(010) K2HSBr surface (P21/m, No. 11), 12.0 Å thick; hybrid DFT (HSE06); ionization energy 5.54 eV
(001) InP surface (P42/mnm, No. 136), 18.7 Å thick; hybrid DFT (HSE06); ionization energy 5.55 eV; vs expt.: InP (F-43m): ionisation energy = 5.75 eV
(100) Al2S3 surface (C2/m, No. 12), 7.4 Å thick; rev-vdW-DF2; ionization energy 6.33 eV
(11-20) AgYS2 surface (P3m1, No. 156), 8.0 Å thick; HISS; ionization energy 6.14 eV
Cd2OS (Cm), (010) surface, 5.8 Å film; HISS; ionization energy 6.72 eV
(11-20) AlGaAsSb surface (R3m, No. 160), 4.2 Å thick; r2SCAN+D4; ionization energy 5.41 eV
(100) orthorhombic antiperovskite Ba3GeO surface, 15.1 Å thick; DFT-PBEsol; ionization energy 1.77 eV
(010) Ga3InN2Sb2 surface (Cm, No. 8), 3.8 Å thick; rev-vdW-DF2; ionization energy 5.12 eV
SnSe (P21/m, No. 11), 2D form, layer count 4; DFT (LDA) (remark: doubtful: the cells may differ in a second way, such as a distortion that only some of them made, so their differences needn't come from the stated change); ionization energy 4.49 eV; vs expt.: SnSe (orthorhombic (GeS-type, Pnma)): ionisation energy = 4.92 eV ((100) face, XPS secondary cut-off)
(010) Pb2Mg2Se3Te surface (P1, No. 1), 4.2 Å thick; DFT-PBEsol; ionization energy 5.15 eV
(010) Sr4O3F2 surface (C2/m, No. 12), 5.4 Å thick; HSEsol; ionization energy 3.94 eV
BeTl2SiTe4, (100) film, about 8 Å thick (on the ordered crystal's own axes), with S for the outermost Te; BEEF-vdW; ionization energy 6.02 eV
(100) AlInO3 surface (Pnma, No. 62), 10.5 Å thick; hybrid DFT (HSE06); ionization energy 7.69 eV
Ga8Te3Se5, 2D form; DFT-PBEsol (remark: doubtful); ionization energy 5.46 eV
(110) Au2Cs3Br surface (P4/mmm, No. 123), 5.9 Å thick; vdW-DF2; ionization energy 4.48 eV
Ga2SeS (P2/m, No. 10), 2D form, layer count 2; rVV10; ionization energy 5.74 eV
AlSb (P42/mnm), (101) surface, 11.3 Å film; DFT (r2SCAN); ionization energy 5.15 eV; vs expt.: AlSb (F-43m): ionisation energy = 5.2 eV
Zn5SSe2Te2 (Cm), (010) surface, 4.1 Å film; SOGGA; ionization energy 5.64 eV
CuGeO3 (C2/m), sheet, 1 layer; DFT (r2SCAN) (remark: not the ground state); ionization energy 6.87 eV
Rb2PdH2 (I4/mmm), (001) surface, 19.0 Å film; hybrid DFT (HSE06); ionization energy 2.15 eV
In2Te5(II) (C2/c), sheet, 3 layers; r2SCAN+D3(BJ); ionization energy 5.10 eV
(001) TiRbSe2 surface (C2/c, No. 15), 5.5 Å thick; HSE03; ionization energy 5.13 eV
(010) HgK2Te2 surface (C2/m, No. 12), 3.5 Å thick; SG4; ionization energy 4.36 eV
CoCrO4 (Cmcm), (110) surface, 4.5 Å film; r2SCAN+rVV10; ionization energy 7.29 eV